First-principles data

tetragonal yttrium dicarbide in I4/mmm, +2% uniaxial deformation along [110] by CHGNet 0.3.0 (machine-learned potential) -> softest optical mode frequency at q = 0 (negative if unstable) 72.54 cm^-1
Sc2Ni2Sn in Immm by r2SCAN -> formation enthalpy -0.59 eV per atom
orthorhombic AlGaN₆Sc₄ in Amm2, with the lattice vectors of Sc₄InAlN₆ by DSH -> calculated bandgap energy 1.98 eV
cubic AlCoFeV in F4̄3m by r2SCAN -> magnetic moment 0.25 Bohr magnetons per atom
rhombohedral Bi₂GeSe₄ in R3m by r2SCAN+rVV10 (remark: doubtful: the gap is so narrow that the bands may be inverted) -> electron effective mass m* 0.28 m_e
monoclinic Ag₃Au₂ in C2/m by SOGGA -> V/N 16.5 Å³ per atom
monoclinic BiGe₂SbSe₅ in Cm, +0.5% uniaxial deformation along [100] by GW (G₀W₀@HSE06) -> calculated bandgap energy 0.41 eV
orthorhombic BrCl₅Fr₂Mn₂ in Amm2 by HSE06 (remark: not the ground state) -> maximum zone-centre phonon frequency ω_max of the modelled cell 265.6 cm^-1, largest local spin magnetic moment μ_spin 4.611 μ_B, FrMnCl₃–FrMnBr₃ mixing energy (P63/mmc endmembers as reference) 1.609 meV/atom
trigonal CdHg₄S₈Zn₃ in P3m1 by LDA (remark: doubtful: the gap is so narrow that the bands may be crossed or inverted) -> calculated E_g^dir 0.021 eV
monoclinic Ba₂PdSr₃ in C2/m by PBEsol (remark: doubtful: it relaxed to a cell whose proportions differ from the given one's by over 8%) -> V/N 47.3 Å³ per atom
monoclinic CdSe₂Zn in Cm by Stillinger-Weber (force field) -> maximum zone-centre phonon frequency ω_max of the modelled cell 316.4 cm^-1
monoclinic Au₂BaO₂Se₂Sn in C2 by HSE06 -> density ρ 6.313 g/cc, average nearest-neighbor distance 2.176 Å, unit-cell parameter a 9.282 Å, unit-cell edge length b 10.16 Å, c-axis length 6.284 Å, angle β between the conventional lattice vectors a and c 131.8 °
cubic AsK₂Na in F4̄3m by r2SCAN -> density ρ 2.562 g/cc, average nearest-neighbor distance 3.334 Å, unit-cell parameter a 7.700 Å, As-site bond length averaged over the 8 nearest neighbours 3.334 Å
monoclinic Ag₂Br₄Pb in C2/m by r2SCAN (remark: doubtful: it relaxed to a cell whose proportions differ from the given one's by over 8%) -> softest optical mode frequency at q = 0 (negative if unstable) 18.06 cm^-1, average ε_∞ 4.411, n_∞ (orientational average) 2.100
rhombohedral NaRhTe₂ in R3̄m by PBEsol+DMFT -> highest long-lived on-site d-electron moment in the paramagnetic (PM) phase 0.024 μ_B, maximum short-time (τ = 0) d-shell moment 1.127 μ_B
Li5PS in P4/mmm by r2SCAN -> unit-cell parameter a 4.054 Å, c-axis length 5.965 Å, density ρ 1.656 g/cc, average nearest-neighbor distance 2.488 Å
orthorhombic Fe₃GaIn₂Nb₃Ni₃ in Imm2 by HSE06 (remark: doubtful: the cell isn't fully relaxed) -> density of states within about 0.4 eV of the Fermi energy 0.356 states/eV per atom, electron spin polarization in an energy window around E_F -37.66 %, largest local spin magnetic moment μ_spin 2.615 μ_B, NbFeNiGa–NbFeNiIn mixing energy (F4̄3m endmembers as reference) 7.765 meV/atom
trigonal Cd₂Cl₆Mn in P3̄1m by HSE06 -> calculated bandgap energy 4.33 eV
monoclinic Ag₂PbSSiTe₃ in Cm by PBEsol -> electron effective mass m* 0.44 m_e
monoclinic NaSSb in P2₁/m by TASK -> electron effective mass m* 0.13 m_e
tetragonal strontium orthogermanate in I4/mmm, ε_biax = +2% in the (001) plane by RS-DDH -> calculated E_g^dir 5.721 eV
AgSnF6 in P-1 by HSE06 -> V/N 16.9 Å³ per atom [lab value: volume 14.73 Å³/atom (diffraction)]
tetragonal Be₂SSe in P4̄m2, ε_biax = +2% in the (100) plane by vdW-DF3-opt2 -> E_strain 7.006 meV/atom, average of the two in-plane principal stresses (tension taken as positive) 3.740 GPa
MgZnTe2 in Pmc21, +1.2% biaxial strain in the (100) plane by vdW-DF-C09 -> E_strain 1.970 meV/atom, average of the two in-plane principal stresses (tension taken as positive) 0.836 GPa